How well do first-principles methods describe CuP2BiSe6 (P-31c)?

Lattice constant c
- calculated, PBE+D3(BJ): 12.93 Å
- expt.: 13.263 Å (single crystal, 293 K, single-crystal X-ray diffraction)

Lattice constant a
- calculated, PBE+D3(BJ): 6.521 Å
- expt.: 6.541 Å (single crystal, 293 K, single-crystal X-ray diffraction)

Band gap
- calculated, revPBE+D3: 0.53 eV
- calculated, r2SCAN+rVV10: 0.95 eV
- calculated, GLLB-SC: 1.78 eV
- calculated, PBE+D3(BJ): 0.56 eV
- calculated, HSE06: 1.69 eV
- calculated, r2SCAN+D4: 0.99 eV
- calculated, HSE06+D3: 1.77 eV
- expt.: 1.2 eV (powder, 295 K, diffuse reflectance)

Volume
- calculated, MACE-MPA-0+D3(BJ) (machine-learned potential): 24.26 Å³/atom
- calculated, r2SCAN+rVV10: 24.64 Å³/atom
- calculated, r2SCAN+D4: 24.82 Å³/atom
- calculated, HSE06+D3: 23.21 Å³/atom
- calculated, PBE+D3(BJ): 23.8 Å³/atom
- expt.: 24.57 Å³/atom (293 K, diffraction)